Calculated properties

According to PET-OMat-S (machine-learned potential), CoVO4 [C2/m] has a V/N of 11 Å^3/atom.
At the DFT-PBEsol level, a (001)-cut slab of AuCu₈Ni₂ (approximately 11 Å thick, indexed in the ordered unit cell, with Li on the outermost Cu sites) shows a work function φ of 3.3 eV.
At the DFT-PBEsol level, the point defect P_Ge in GeSi₂Sn [P3̄m1] (1 of 8 replaced) shows a ΔE_sub of 0.4 eV.
According to MS2, AlB2-type B₂Ti [P6/mmm] has an electronic DOS in a window of about ±0.4 eV centered on the Fermi energy of 0.141 states/eV per atom.
According to r2SCAN+SOC, the point defect W_Hf in HfO₂ [P4₂/nmc] (25% W substitution) has a total spin moment ms of the cell of 1.971 μB, a highest spin magnetic moment among all atomic sites of 1.554 μB and a largest orbital moment magnitude on any atom of 0.204 μB.
At the PBEsol+DMFT level, Sc4Mn4PbSi3 [I4mm] shows a largest screened d-shell local moment in the paramagnetic phase of 3.190 μB and a largest instantaneous d-shell magnetic moment of 3.431 μB.
At the hybrid DFT (HSE06) level, the (101̄1) face of Bi₂CaZn₂ [P3̄m1] (10.4 Å thick layer) shows a theoretical electronic band gap of 0.7 eV.
At the hybrid DFT (HSE06) level, the (100) face of Cl₄Cs₂Yb [I4/mmm] (10.6 Å thick layer) (remark: doubtful) shows an ionization potential (IP) of 3.7 eV.
At the DFT (LDA) level, the (100) surface of SrRuIrSi2 [I-4m2] (8.3 Å film) shows an electronic DOS in a window of about ±0.2 eV centered on the Fermi energy of 0.599 states/eV per atom.
At the DFT (r2SCAN) level, the point defect Hᵢ× in Ag₆CaY₂ [P6/mmm] (27 atoms per supercell) shows a largest host-atom relaxation distance of 0.239 Å.
At the DFT (r2SCAN) level, the (101̄0) face of CuIn₂Ni₂ [P3̄m1] (14.3 Å thick layer) shows a nearest-neighbor distance averaged over all atoms of 2.502 Å, a geometric slab thickness excluding atomic radii of 13.22 Å and a shortest interatomic distance of 2.413 Å.
At the r2SCAN+SOC level, the point defect Lu_In (site 1 of 3) in In₂Pt₃ [P6₃/mmc] (1 of 16 replaced) shows an electronic DOS in a window of about ±0.4 eV centered on the Fermi energy of 0.237 states/eV per atom.
According to hybrid DFT (HSE06), the (101̄0) face of La₃NiRh₂Sn₃ [P6̄2m] (12.9 Å thick layer) has a work function φ of 2.5 eV.
At the DFT (LDA) level, the (001) face of Ba₂HfO₄ [I4/mmm] (20.0 Å thick layer) shows an ionization potential (IP) of 3.4 eV.
At the DFT (r2SCAN) level, Zr2TiO4 [Fmmm] shows a reflectance at 589 nm of 61.25 %, a refractive index at a wavelength of 589 nm of 2.427, a refractive index at a wavelength of 193 nm of 2.115 and an extinction coefficient κ (λ = 193 nm) of 0.405.
At the DFT (LDA) level, the point defect Pb_Ga in CdGaNO [Pca2₁] (1 of 8 replaced) (remark: doubtful: it includes the strain energy of another functional's geometry) shows a ΔE_sub of 3.0 eV.
At the PBEsol+DMFT level, the point defect Cd_Zn in CFeLa₂Zn [P4/mmm] (1 of 6 replaced) shows a largest screened d-shell local moment in the paramagnetic phase of 0.824 μB and a largest instantaneous d-shell magnetic moment of 1.981 μB.
According to HLE17, a 2D form of GaInS₃ [Cmc2₁] (1 monolayer) (remark: doubtful) has a hole conductivity effective mass (directional harmonic mean) of 1.272 m₀.
At the vdW-DF level, Ge₃Mg₈Si [Pm3̄m] shows a ΔHf of -0.3 eV per atom.
According to r2SCAN+D3(BJ), a 2D form of In₄S₃Se₃ [Pm] (1 monolayer) has a hole conductivity effective mass (directional harmonic mean) of 0.436 m₀.
At the DFT (r2SCAN) level, the point defect As_Se in Cd₂SeTe [Pmc2₁] (1 of 8 replaced) shows a ΔE_sub of 2.1 eV.
According to SevenNet-l3i5 (machine-learned potential), MnW3B8 [Pm] has a polycrystalline shear wave velocity of 3.471 km/s and a Debye temperature from elastic constants of 555.9 K.
According to HSE12s+SOC, RuV₅W₄ [P4/mmm] has a theoretical electronic band gap of 0.0 eV.
According to r2SCAN+D3(BJ), a 2D form of HfS₂Se₂V [C2/m] (1 monolayer) has a work function φ of 6.0 eV.
According to DFT-PBEsol, the (112̄0) face of FrScSe₂ [P6₃/mmc] (10.0 Å thick layer) has a theoretical electronic band gap of 1.4 eV.
At the hybrid DFT (HSE06) level, the point defect Bi_Sb in HfSbTi [P4/nmm] (1 of 8 replaced) (remark: doubtful: it includes the strain energy of another functional's geometry) shows a ΔE_sub of 1.2 eV.
According to DFT-PBEsol, Zr4NbC5 [I4/mmm] has an electronic DOS in a window of about ±0.4 eV centered on the Fermi energy of 0.231 states/eV per atom, a G_Hill of 184.5 GPa, a Young's modulus (Voigt–Reuss–Hill average) of 444.8 GPa, an elastic stiffness constant C11 of 485.8 GPa, an elastic stiffness constant C12 of 158.1 GPa and an elastic stiffness constant C13 of 107.8 GPa.
According to DFT (r2SCAN), the (001) face of Nb₈Pd [Fmmm] (20.6 Å thick layer) has a surface energy σ of 2.6 J m⁻².
According to DFT-PBEsol, the point defect Sc_Ca in B₂CaS₄ [Cccm] (1 of 6 replaced) (remark: doubtful: the moment doesn't fit the electron count, so bands are partly filled on this k-mesh) has a total spin moment ms of the cell of 0.804 μB and a highest spin magnetic moment among all atomic sites of 0.395 μB.
According to DFT (r2SCAN), the point defect V_Yb× (12-fold site) in Cu₄Si₄Yb₃ [C2/m] (33 atoms per supercell) (remark: doubtful: the average over energy may be far from the value at the Fermi level itself, and can even change the other way) has an electronic DOS in a window of about ±0.4 eV centered on the Fermi energy of 2.881 states/eV per atom.
As measured, RbSb (P21/c) has a volume of 41.24 Å³/atom (293 K, diffraction). According to DFT-PBEsol, RbSb [P21/c] has a V/N of 41 Å^3/atom.
At the hybrid DFT (HSE06) level, Ag₂CuSe₄Sn [I4̄] (remark: doubtful: it includes the strain energy of another functional's geometry) shows a ΔHf of -0.3 eV per atom.